Simulation summary

r2SCAN predicts that tetragonal scheelite VBiO4 has a volume of 12.7 Å³/atom. Experiment gives VBiO4 (Pbcn) a volume of 13.51 Å³/atom (diffraction).

PBE predicts that the Si dimer terminated by F on the left atom and H on the right at a strain of +1% has a strain and crowding energy of 0.13 eV per dimer and an ionisation energy of 5.46 eV.

r2SCAN gives LaBaF5 (R-3m) an energy of formation of -4.33 eV/atom.

the study of a defect (r2SCAN+rVV10, against HSE06's band edges) gives the point defect H_i in TlBrCl (I4_1) a defect's formation energy in mid-gap, under the growth that favours it of 0.53 eV.

RPBE harmonic vibrations gives the Pt3Sn/Re/Pt(111) slab strained by −2% and held at 150 °C a C-O stretch of atop CO of 2052 cm⁻¹.

HSE06 gives CdCsSbSe3 (P2_1/c) a computed least direct gap of 2.40 eV.

r2SCAN gives WIrBiO6 (Pna2_1) a net moment of 0.00 μB/atom.

r2SCAN predicts that Co2Eu2SiN (Immm) (remark: the magnetic order is undecided) has a net moment of 1.98 μB/atom.